Compound	Symmetry	System	Theory	Remark	Result	observed
rhombohedral Al2GaO6Y	R32	R32 order with 0% unlike pairs	MACE-MPA-0 (machine-learned potential)	-	atomic volume 10.4 Å³/atom	-
wurtzite InN	P63mc	-	DFT (PBE)	-	atomic volume 16.0 Å³/atom	volume = 15.39 Å³/atom (diffraction)
trigonal NaNbO2	P3m1	-	MACE-MPA-0 (machine-learned potential)	doubtful: it relaxed to a cell whose proportions differ from the given one's by over 8%	C44 25.26 GPa	-
orthorhombic AlCl3	Cmcm	-	HSE06@PBE	-	computed smallest direct gap 4.445 eV	-
spinel N4Si3	-	-	SevenNet-l3i5 (machine-learned potential)	-	atomic volume 8.4 Å³/atom	N4Si3 (P63/m): volume = 10.39 Å³/atom (150 K, diffraction)
gamma-CuI	-	-1.5% biaxial strain in the (111) plane	DFT (r2SCAN)	-	electron effective mass 0.18 m0	unstrained CuI (F-43m): electron mass = 0.3 m_e (quoted handbook value)
MnNF	Pmn21	+1% uniaxial strain along [001]	DFT (PBEsol)	-	atomic volume 10.6 Å³/atom	-
CrFeNi2P2	P-62m	-3% biaxial strain in the (0001) plane	DFT (PBE)	-	a-axis lattice constant 5.642 Å; c 7.127 Å; crystal density 7.280 g/cc; nearest-neighbor distance averaged over all atoms 2.215 Å; distance from chromium to the closest atom in its first coordination shell 2.337 Å; longest center-to-vertex distance in the Cr coordination polyhedron 2.726 Å	-
hexagonal Co6RuW	P-6m2	-	WC	-	magnetic moment 0.45 Bohr magnetons per atom	-
orthorhombic ordered Ta0.5Nb0.5P	Pmm2	+1% uniaxial strain along [100], other dimensions held	DFT (PBE)	-	density of electronic states g(E) within roughly 0.2 eV on either side of the Fermi level 0.184 states/eV per atom	-
hexagonal AsC2ClFe4	P-6m2	-	LAK	-	magnetic moment 0.96 Bohr magnetons per atom	-
triclinic GeN2OSi	P1	P1 order with 52% unlike pairs	DFT-LDA	-	atomic volume 12.4 Å³/atom	-
antiperovskite CInY3	-	-	DFT (r2SCAN)	-	atomic volume 23.8 Å³/atom	-
nitratine (NaNO3)	R-3c	-1.5% biaxial strain in the (11-20) plane	DFT (PBE)	-	atomic volume 12.8 Å³/atom	unstrained NaNO3 (R-3c): volume = 12.48 Å³/atom (293 K, diffraction)
orthorhombic AgNSe2	Imm2	-	r2SCAN+D3(BJ)	-	atomic volume 20.0 Å³/atom	-
tetragonal AlFe2Mn	I4/mmm	+1.5% biaxial strain in the (100) plane	DFT (r2SCAN)	-	maximum local spin moment 3.581 μB	-
B20 NiSi	-	+2% uniaxial strain along [001], other dimensions held	DFT (r2SCAN)	-	computed band gap 0.00 eV	unstrained NiSi (Pnma): band gap = 0 eV (a metal, no gap)
monoclinic NbSb2	C2/m	+0.8% biaxial strain in the (010) plane	DFT (r2SCAN)	-	longest center-to-vertex distance in the Sb coordination polyhedron 3.058 Å; relative change in the (010) interplanar spacing -0.589 %	-
orthorhombic ordered RbCaCl2.5Br0.5	Cmmm	on the lattice of Cs2Ca2Cl5Br	DFT (PBEsol)	without LO-TO splitting	top zone-centre optical mode 267 cm-1	-
hexagonal AlBN2	P-6m2	at 1 GPa	MS2	-	electron effective mass 0.70 m0	-
tetragonal ordered PbZr0.5Ti0.5O3	P4mm	-	DFT (PBEsol)	-	energy difference ΔE with respect to the Pmm2 phase -9.30 meV per atom	-
hexagonal CoPd	P-6m2	-	WC	-	magnetic moment 1.14 Bohr magnetons per atom	CoPd (phase not stated): saturation moment per atom = 1.16 μB
pseudobrookite Fe2O5Ti	-	-	DFT (PBEsol)	-	maximum local spin moment 3.805 μB	-
monoclinic ordered Hf0.25Ti0.75O2	Cm	-1.5% biaxial strain in the (001) plane	PET-OMAD-S (machine-learned potential)	-	strain-induced change in total energy 5.435 meV per atom; direction-averaged in-plane stress σip (positive for tension) -4.568 GPa	-